[HSE06+D3(BJ)] HfSnS2Te2 in P2/m, 2D sheet, 2 layers thick: theoretical Eg = 0.00 eV
[r2SCAN] Sc2Ge (100) in P4/nmm, 10.1 Å thin film: theoretical Eg = 0.00 eV
[HSE06] alpha-cristobalite GeO2 (101) in P41212, 12.3 Å thin film: theoretical Eg = 5.11 eV [experiment: bulk GeO2 (rutile, P42/mnm): band gap = 4.68 eV (10 K, optical absorption)]
[HSE06] CoCu5Al (100) in I4mm, 6.5 Å thin film: theoretical Eg = 0.00 eV
[r2SCAN+SOC] MoMn2Ga (110) in Fm-3m, 4.1 Å thin film (remark: doubtful): theoretical Eg = 0.00 eV
[HSE06] MgNiSi in Pnma: theoretical Eg = 0.00 eV
[HSE06] Mg6SSe5 (010) in C2/m, 17.2 Å thin film: theoretical Eg = 2.05 eV
[HSE12s] CdSn4Te5 (110) in I4, 20.9 Å thin film: theoretical Eg = 0.20 eV